Measurements on Sm2O3 (C2/m) find a = 14.16, b = 3.621, c = 8.84 Å (powder X-ray diffraction, on the paper's own axes). Sm2O3 (space group C2/m) was studied in revPBE+D3, where its a-axis length equals 14.252 Å, its b-axis length equals 3.613 Å, its cell length c equals 8.863 Å and its beta equals 100.03 degrees.

Experiment gives BaWO4 (I41/a) a = 5.65, c = 12.725 Å (tetragonal). scheelite-type BaWO4 was studied in HSE06 hybrid DFT, where its a-axis length equals 5.655 Å and its cell length c equals 12.734 Å.

Experiment gives RbH2PO4 (I-42d) a = 7.607, c = 7.299 Å (neutron diffraction). paraelectric RbH2PO4 (space group I-42d) was studied in optB88-vdW, where its a-axis length equals 7.547 Å and its cell length c equals 7.250 Å.

In experiments on ThO2 (Fm-3m), a = 5.597 Å (cubic). cubic ThO2 was studied in BEEF-vdW, where its a-axis length equals 5.640 Å.

As measured, Ti3Au (Pm-3n) has a = 5.089 Å (A15). beta-Ti3Au (space group Pm-3n) was studied in r2SCAN meta-GGA, where its a-axis length equals 5.094 Å.

In the lab, UB4 (P4/mbm) shows a = 7.08, c = 3.98 Å (D1e). UB4 (space group P4/mbm) was studied in PBE+D3, where its a-axis length equals 6.965 Å and its cell length c equals 3.916 Å.

Measurements on EuS (Fm-3m) find a = 5.97 Å. Within RPBE, rock-salt EuS (space group Fm-3m) is found to have an a-axis length of 5.949 Å.

Within r²SCAN+D4, Ca12Al14O33 (space group I-4) is found to have an a-axis length of 11.974 Å and a cell length c of 11.877 Å.

Experiment gives RbBr (Fm-3m) a = 6.87 Å (NaCl structure). rock-salt RbBr (space group Fm-3m) was studied in B3LYP, where its a-axis length equals 7.070 Å.

Experiment gives RuP2 (Pnnm) a = 5.117, b = 5.891, c = 2.871 Å (diffraction, on the paper's own axes). marcasite RuP2 was studied in DFT (PBE), where its a-axis length equals 5.140 Å.

In the lab, Nb2CAs (P63/mmc) shows a = 3.324 Å (powder, X-ray diffraction). Nb2CAs MAX phase (space group P63/mmc) was studied in PBE+D3, where its a-axis length equals 3.295 Å and its cell length c equals 11.911 Å.

Experiment gives TaN (Fm-3m) a = 4.336 Å (δ, NaCl type, 298 K). Within revPBE+D3, δ-TaN (space group Fm-3m) is found to have an a-axis length of 4.371 Å.